Calculated properties

r2SCAN run on SrNi2Ga3 [P6/mmm] finished: (ρλ)_c = 8.950 10⁻¹⁶ Ω m²
r2SCAN+D3(BJ)+SOC run on hexagonal intermetallic LuIr [P6_3/mmc, hexagonal], uniaxially strained by +1.2% along [0001] finished: V/N = 21.3 Å³/atom; vs expt.: unstrained LuIr (Pm-3m): volume 18.46 Å³/atom (diffraction)
r2SCAN run on orthorhombic ordered Mg0.5Zn0.5O [Cmmm, orthorhombic], (001) in-plane biaxial strain of -0.75% finished: total energy per atom referenced to zero strain = 0.597 meV atom⁻¹, direction-averaged in-plane stress σip (positive for tension) = -1.030 GPa
SevenNet-l3i5 (machine-learned potential) run on tetragonal tantalum germanide TaGe [I4_1md, tetragonal], same cell size and shape as TaP (remark: without LO-TO splitting) finished: highest Γ-point phonon frequency = 291 cm-1
r2SCAN run on rhombohedral lanthanum copper silicide LaCu2Si [R-3m, rhombohedral] finished: theoretical bandgap energy = 0.00 eV
HSE06 run on tetragonal cesium magnesium gallium selenide CsMg2GaSe4 [I-42m, tetragonal] finished: CBM effective mass = 0.20 mₑ
SevenNet-0 (machine-learned potential) run on LiCuSc2Te4 [I-42m] finished: formation energy per atom = -0.88 eV per atom
LDA run on tetragonal calcium copper manganese germanide CaCuMnGe2 [I-4m2, tetragonal] finished: net magnetization = 0.46 μ_B/atom